Compound; Space group; System; Method; Remark; Result; experimental value
thortveitite-type In2Ge2O7; C2/m, #12; selenium replacing germanium (Se_Ge), 1 out of 8; r2SCAN; -; "lattice constant b 8.841 angstrom; unit-cell parameter c 5.009 angstrom; average of the 4 shortest interatomic distances from the doping site 1.854 angstrom; change in cell volume per atom 0.116 %"; -
As2S5; Fdd2; Te substituting for S (next to 2 As), 3.33% Te; HSE06; -; "lattice constant b 23.20 angstrom; average of the 2 shortest interatomic distances from the doping site 2.602 angstrom"; -
MgV2O6; C2/m, #12; bromine replacing oxygen (Br_O) (2-fold site), 1 out of 36; PBEsol; -; lattice constant b 3.496 angstrom; -
BaIr; Pnma, #62; -; r2SCAN; -; "lattice constant b 4.618 angstrom; crystal density 8.922 g/cm3; average nearest-neighbor distance ⟨dNN⟩ 2.800 angstrom; average distance d_avg from Ba to the 13 nearest atoms 3.701 angstrom"; -
orthorhombic CaCl2; Pnnm, #58; -; PBEsol; -; "lattice constant b 6.385 angstrom; unit-cell parameter c 4.132 angstrom"; a = 6.261, b = 6.429, c = 4.167 Å (298 K, X-ray powder diffraction, on the paper's own axes)
ZrH2S2; C2/m, #12; -; r2SCAN+D3(BJ); -; "lattice constant b 3.676 angstrom; crystal density 2.695 g/cm3; average nearest-neighbor distance ⟨dNN⟩ 1.836 angstrom; average distance d_avg from Zr to the 6 nearest atoms 2.564 angstrom"; -
RbGeF2Cl; P21/m; -; r2SCAN; doubtful; "lattice constant b 6.136 angstrom; unit-cell parameter c 7.356 angstrom"; -
NdP5; P21/m; -; PBEsol; -; "lattice constant b 9.528 angstrom; shortest interatomic distance 2.204 angstrom"; -
I; C2, #5; substitutional chlorine (Cl_I) (site 3 of 4), 1 out of 24; rVV10; -; lattice constant b 4.460 angstrom; -
CaRu2Ga5; C2/m, #12; -; r2SCAN; doubtful; lattice constant b 7.826 angstrom; -
Ti2F3Br3; Amm2, #38; -; r2SCAN+D3(BJ); doubtful; "lattice constant b 10.06 angstrom; unit-cell parameter c 6.815 angstrom"; -
NiAu5In4; P-1, #2; -; r2SCAN; -; lattice constant b 5.455 angstrom; -
Ti2BrI5; Amm2, #38; -; r2SCAN+D3(BJ); -; "lattice constant b 12.36 angstrom; unit-cell parameter c 6.994 angstrom"; -
CsCuZnSe2; Cmme, #67; sulfur replacing selenium (S_Se), 25% S-doped; HSE06; doubtful; lattice constant b 14.22 angstrom; -
Sn4Ge3Si5; Pm, #6; magnesium replacing tin (Mg_Sn) (next to 2 Si and 2 Sn), 1 out of 8; r2SCAN; -; "lattice constant b 4.038 angstrom; unit-cell parameter c 10.38 angstrom"; -
CsGaH4; Pnma, #62; -; HSE06; doubtful: two programs disagree under PBEsol; "lattice constant b 5.972 angstrom; average nearest-neighbor distance ⟨dNN⟩ 1.854 angstrom; shortest interatomic distance 1.591 angstrom"; -
WAlO4; C2/m, #12; zirconium replacing aluminum (Zr_Al), 1 out of 6; r2SCAN; doubtful: the cell's symmetry or starting geometry may have kept it from a lower structure; "lattice constant b 5.876 angstrom; change in cell volume per atom 3.914 %"; -
Sb2InS4Cl; P-1, #2; -; PBEsol; doubtful; "lattice constant b 6.382 angstrom; crystal density 4.960 g/cm3; average nearest-neighbor distance ⟨dNN⟩ 2.666 angstrom"; -
AgNCO; Cmcm, #63; -; r2SCAN+rVV10; -; "lattice constant b 10.99 angstrom; unit-cell parameter c 5.843 angstrom"; a = 3.88, b = 10.752, c = 5.804 Å (crystal structure redetermination, on the paper's own axes)
Cu2GeTe3; Cm, #8; -; r2SCAN; -; "lattice constant b 12.65 angstrom; unit-cell parameter c 4.289 angstrom"; -
AgC2N3; Pnma, #62; -; r2SCAN; doubtful; lattice constant b 3.540 angstrom; a = 16.133, b = 3.612, c = 5.983 Å (diffraction, on the paper's own axes)
AgC4N3; Ima2, #46; germanium replacing nitrogen (Ge_N) (site 1 of 2), 1 out of 12; r2SCAN+D3(BJ); doubtful; lattice constant b 9.837 angstrom; -
Cd3SbClI2; Pm, #6; bromine replacing iodine (Br_I) (2-fold site), 1 out of 8; r2SCAN; -; "lattice constant b 4.723 angstrom; unit-cell parameter c 7.741 angstrom; average of the 2 shortest interatomic distances from the doping site 2.644 angstrom; change in cell volume per atom -0.253 %"; -
Hf2ZrFe; Cmc21, #36; -; r2SCAN; doubtful; lattice constant b 10.82 angstrom; -
Ti2F3I3; Amm2, #38; -; r2SCAN+D3(BJ); doubtful; lattice constant b 9.868 angstrom; -
YFeF6; C2/m, #12; 2D sheet, 1 ML; r2SCAN+rVV10; doubtful; lattice constant b 8.189 angstrom; -
Sr2IrRhO8; C2, #5; -; r2SCAN; doubtful; "lattice constant b 13.15 angstrom; average distance d_avg from Ir to the 6 nearest atoms 1.912 angstrom"; -
Hf3ZrS8; C2/m, #12; arsenic replacing sulfur (As_S) (site 4 of 4), 12.5% As-doped; r2SCAN+D3(BJ); -; "lattice constant b 3.602 angstrom; unit-cell parameter c 6.354 angstrom; average of the 3 shortest interatomic distances from the doping site 2.707 angstrom; change in cell volume per atom -0.030 %"; -
Ba2SiTe4; P21/m, #11; lanthanum replacing barium (La_Ba) (site 2 of 2), 1 out of 8; r2SCAN; -; "lattice constant b 7.634 angstrom; average of the 6 shortest interatomic distances from the doping site 3.391 angstrom; change in cell volume per atom -1.936 %"; -
CaPdGa2Si; C2; -; r2SCAN; doubtful: two programs disagree under PBEsol; lattice constant b 10.66 angstrom; -
As2SSe2; C2/m, #12; chlorine replacing selenium (Cl_Se) (3-fold site), 1 out of 12; HSE06+D3; -; "lattice constant b 3.625 angstrom; unit-cell parameter c 9.525 angstrom; average of the 3 shortest interatomic distances from the doping site 3.031 angstrom; change in cell volume per atom 1.080 %"; -
KHO; P21/c, #14; sodium replacing potassium (Na_K), 1 out of 24; HSE06; -; "lattice constant b 3.950 angstrom; average of the 9 shortest interatomic distances from the doping site 2.699 angstrom"; -